Computed values

Calculations on alpha-lanthanum metaborate with r2SCAN meta-GGA yield a theoretical minimum vertical gap between the valence and conduction bands of 5.47 eV.
With HSE06 hybrid DFT, we obtain for silver(I) sulfide in Cmcm a theoretical minimum vertical gap between the valence and conduction bands of 2.25 eV. As measured, Ag2S (monoclinic phase I (distorted anti-PbCl2 type), P21/c) has a band gap of 0.9 eV (synchrotron IR transmission).
With HSE06 hybrid DFT, we obtain for TlBi(AsO4)2 in I-4m2 a theoretical minimum vertical gap between the valence and conduction bands of 3.51 eV.
Calculations on cubic perovskite lead zirconium oxide with HSE06 hybrid DFT yield a theoretical minimum vertical gap between the valence and conduction bands of 3.48 eV.
With HSE06 hybrid DFT, we obtain for Al2H3F3 in R32 a theoretical minimum vertical gap between the valence and conduction bands of 5.58 eV.
Calculations on ordered Cs0.5Li1.5O in C2/m with r2SCAN meta-GGA yield a theoretical minimum vertical gap between the valence and conduction bands of 3.83 eV.
Calculations on CuAu-ordered copper aluminum sulfide with HSE06+D3 yield a theoretical minimum vertical gap between the valence and conduction bands of 2.94 eV and a density ρ of 3.59 g/cc. As measured, CuAlS2 (chalcopyrite, I-42d) has a band gap of 3.46 eV and a density of 3.47 g/cm³.
Calculations on TlBiO2 in P2_1/m with HSE06 hybrid DFT yield a theoretical minimum vertical gap between the valence and conduction bands of 2.94 eV.
Calculations on InSbO4 in Cmmm with HSE06 hybrid DFT yield a theoretical minimum vertical gap between the valence and conduction bands of 2.56 eV.
Calculations on B3 beryllium telluride with HSE06 hybrid DFT yield a theoretical minimum vertical gap between the valence and conduction bands of 4.47 eV, a density ρ of 5.07 g/cc and a decomposition energy ΔEd (compound minus competing phases) of -500 meV atom⁻¹. As measured, it has a smallest direct gap of 4.1 eV (298 K) and a density of 5.09 g/cm³.
With r2SCAN meta-GGA, we obtain for PbHfGeTe4 in P2_1/m a theoretical minimum vertical gap between the valence and conduction bands of 0.11 eV.
With HSE06+D3, we obtain for Nb2MoO6(SeO3)(SeO4) in C2 a theoretical minimum vertical gap between the valence and conduction bands of 4.22 eV, a density ρ of 4.27 g/cc and a decomposition energy ΔEd (compound minus competing phases) of 55 meV atom⁻¹.
Calculations on RhTeCl in C2/m with r2SCAN+rVV10 yield a theoretical minimum vertical gap between the valence and conduction bands of 0.97 eV. In the lab, it shows a band gap of 0.7 eV (295 K, transmission EELS excitation onset).
With r2SCAN meta-GGA, we obtain for RuAsSe in P2_1/c a theoretical minimum vertical gap between the valence and conduction bands of 1.39 eV.
With HSE06 hybrid DFT, we obtain for TlAsSe2 in P21 a theoretical minimum vertical gap between the valence and conduction bands of 1.92 eV.
Calculations on K(PF6)Kr2 in Fm-3m with HSE06 hybrid DFT yield a theoretical minimum vertical gap between the valence and conduction bands of 8.92 eV.
Calculations on BiCuTe2 in P-3m1 with HSE06 hybrid DFT yield a theoretical minimum vertical gap between the valence and conduction bands of 0.98 eV.
Calculations on LiLuO2 in I41/amd with HSE06 hybrid DFT yield a theoretical minimum vertical gap between the valence and conduction bands of 5.90 eV.
With r2SCAN meta-GGA, we obtain for RbSnTeCl in Pmn2_1 a theoretical minimum vertical gap between the valence and conduction bands of 1.12 eV.
Calculations on cubic SrZrO3 in Pm-3m with HSE06 hybrid DFT yield a theoretical minimum vertical gap between the valence and conduction bands of 5.27 eV.
With HSE06 hybrid DFT, we obtain for Eu2PaO4Cl in P4/mmm a theoretical minimum vertical gap between the valence and conduction bands of 1.45 eV and a density ρ of 7.71 g/cc.
With HSE06 hybrid DFT, we obtain for LaPaO4 in P4/mmm a theoretical minimum vertical gap between the valence and conduction bands of 4.12 eV.
With HSE06+D3, we obtain for phosphorus pentabromide in Pbcm a theoretical minimum vertical gap between the valence and conduction bands of 3.04 eV, a density ρ of 3.70 g/cc and a decomposition energy ΔEd (compound minus competing phases) of -34 meV atom⁻¹. Experimentally, it has a density of 3.6 g/cm³.
Calculations on Cu2Al2SeS3 in C2 with HSE06+D3 yield a theoretical minimum vertical gap between the valence and conduction bands of 2.95 eV, a density ρ of 3.97 g/cc and a decomposition energy ΔEd (compound minus competing phases) of 5 meV atom⁻¹.